Simulation summary

According to r2SCAN+rVV10, YAlSe3 (space group Pm) has a volume of 27.8 Å³ per atom.

According to r2SCANh, Th2N2S (space group P-3m1) has a volume of 19.4 Å³ per atom.

According to r²SCAN, LaCu (space group Pnma) has a volume of 24.7 Å³ per atom.

According to vdW-DF3-opt2, TiSe5 (space group Cmcm) has a volume of 24.0 Å³ per atom.

According to r²SCAN, ZnIn2GeN4 (space group I-42m) has a volume of 13.4 Å³ per atom.

According to r2SCAN+U, Sr8Fe8O23 (space group I4/mmm) has a volume of 11.8 Å³ per atom. As measured, it has a volume of 11.79 Å³/atom (diffraction).

According to r2SCAN+rVV10, CsAg2NbSe4 (space group Ama2) has a volume of 30.5 Å³ per atom.

At the HSEsol level, BaFeF4 (space group Cmc2_1) shows a volume of 14.8 Å³ per atom. When it is measured, the volume is 15.33 Å³/atom (diffraction).

At the HSEsol level, Tl3P11 (space group Cm) shows a volume of 23.8 Å³ per atom.

According to r²SCAN, BaGaF5 (space group P2_12_12_1) has a volume of 13.9 Å³ per atom. As measured, it has a volume of 14.02 Å³/atom (diffraction).

At the r²SCAN level, RbAu3Sn4 (space group P4/mmm) shows a volume of 26.1 Å³ per atom.

At the r²SCAN level, Pd3Pb2P (space group P4_132) shows a volume of 18.6 Å³ per atom.

At the r²SCAN level, monazite-type praseodymium vanadate shows a volume of 13.6 Å³ per atom.

At the r2SCAN+rVV10 level, germanium(IV) selenide (space group P4_2/nmc) shows a volume of 25.6 Å³ per atom.

At the r²SCAN level, B2 calcia shows a volume of 12.2 Å³ per atom. As measured, CaO (Fm-3m) has a volume of 13.95 Å³/atom (298 K, diffraction).

At the r2SCAN+rVV10 level, rock-salt LaN (space group Fm-3m) shows a volume of 18.5 Å³ per atom. In experiments on it, the volume is 18.30 Å³/atom (diffraction).

According to r²SCAN, SrRh4Si3 (space group P21/m) has a volume of 16.0 Å³ per atom.

At the r²SCAN level, Sm6NpO12 (space group R-3) shows a volume of 15.0 Å³ per atom.

According to HSE, YGaTeO6 (space group P-31c) has a volume of 12.2 Å³ per atom.

At the HSEsol level, InSbTe3 (space group R3m) shows a volume of 31.2 Å³ per atom.

At the r2SCAN+rVV10 level, melilite-type Sr2ZnGe2OS6 shows a volume of 22.7 Å³ per atom. Experiment gives it a volume of 22.92 Å³/atom (293 K, diffraction).

According to r2SCAN+rVV10, 1T-hafnium(IV) sulfide (space group P-3m1) has a volume of 22.4 Å³ per atom.

According to r2SCAN+rVV10, Hg3CdTe4 (space group P-43m) has a volume of 34.8 Å³ per atom.

At the r2SCAN+D4 level, Cd4O3(OH)2 (space group P-3m1) shows a volume of 11.4 Å³ per atom.